First-principles data

Formula & Symmetry & Case & lab value & Functional & Remark & Result \\
\hline
Cu3Sn4GeO8 & Pm & at 3 GPa & - & rev-vdW-DF2 & - & density of states within about 0.4 eV of the Fermi energy 0.356 states/eV per atom; spin polarization near the Fermi level -30.82 %; largest on-site spin moment 0.264 μ_B \\
PdNiCu3 & C2/c & - & - & MACE-MPA-0 (machine-learned potential) & - & volume per atom 12.5 Å³/atom \\
CrPdP & P-62m & spins 120° order & - & r2SCAN & doubtful & E − E(FM start) 244.8 meV per Cr atom \\
Cd2Cu2PAs & P-6m2 & - & - & rSCAN & - & density of states within about 0.2 eV of the Fermi energy 0.255 states/eV per atom \\
Zr3S2Se2Te2 & P3m1 & P3m1 order with 33% unlike pairs & - & rev-vdW-DF2 & - & density of states within about 0.4 eV of the Fermi energy 0.294 states/eV per atom \\
C4Cl3CoO4Ge & R3 & at 2 GPa & - & optB88-vdW & doubtful: the cell isn't fully relaxed & CBM effective mass 2.29 m_e \\
Ge4SeTe3 & Cm & +5.4% shear strain between [010] and [001] & - & r2SCAN & - & theoretical energy band gap 0.21 eV \\
Sc2YS & R-3m & - & - & LDA & - & volume per atom 22.0 Å³/atom \\
MgIn2 & I4/mmm & +4.5% uniaxial strain along [110] & - & PBEsol & - & volume per atom 23.7 Å³/atom \\
Ti2Sn & P63/mmc & - & - & LDA (VWN) & - & density of states within about 0.2 eV of the Fermi energy 0.634 states/eV per atom \\
Tl2MnSiTe4 & I-42m & - & - & LDA & doubtful: it includes the strain energy of another functional's geometry & ΔE_f -0.03 eV per atom \\
Mn6Te5S & R3 & +1.6% uniaxial strain along [11-20] & - & r2SCAN+rVV10 & - & largest on-site spin moment 4.440 μ_B \\
Ti5CrMn6 & Immm & - & - & mBEEF & - & theoretical energy band gap 0.00 eV \\
Ba2Ca2AsBiS & I4mm & - & - & SOGGA & - & CBM effective mass 0.14 m_e \\
Sn4SiGe3 & R3m & +1.5% uniaxial strain along [0001] & - & HSE06 & - & density of states within about 0.2 eV of the Fermi energy 0.063 states/eV per atom \\
CoAgSn6 & R-3 & - & - & r2SCAN & - & volume per atom 24.3 Å³/atom \\
Ta5VCr2 & I4/mmm & +4.5% biaxial strain in the (110) plane & - & r2SCAN+rVV10+SOC & - & density of states within about 0.2 eV of the Fermi energy 1.156 states/eV per atom \\
TiTaCo3Ir & R3m & - & - & r2SCAN+rVV10 & - & volume per atom 13.4 Å³/atom \\
C8H14O6Se2 & P-1 & - & - & HSE06+D3 & - & theoretical energy band gap 5.97 eV \\
SrFeSn3 & I4mm & - & - & r2SCAN & - & ΔE_f -0.20 eV per atom \\
In5AlP6 & Pm & +1.5% biaxial strain in the (010) plane & - & TASK & - & theoretical energy band gap 1.90 eV \\
K2Ru4As3P & Amm2 & - & - & rev-vdW-DF2 & - & density of states within about 0.2 eV of the Fermi energy 0.527 states/eV per atom \\
Cs2CuAuCl2Br4 & I4/mmm & -2% uniaxial strain along [100] & - & HSE06 & - & CBM effective mass 0.51 m_e \\
hexagonal Mn3Ge & - & +1.5% uniaxial strain along [0001], other dimensions held & unstrained Mn3Ge (hexagonal, breathing kagome, P63/mmc): ordered moment = 2.2 μB (for Mn, 10 K, polarized neutron diffraction) & PBEsol & - & density of states within about 0.2 eV of the Fermi energy 1.237 states/eV per atom; spin polarization near the Fermi level 48.16 %; largest on-site spin moment 1.509 μ_B; ΔE vs. the undeformed cell 2.668 meV atom⁻¹; σ (uniaxial, tension positive) 5.883 GPa \\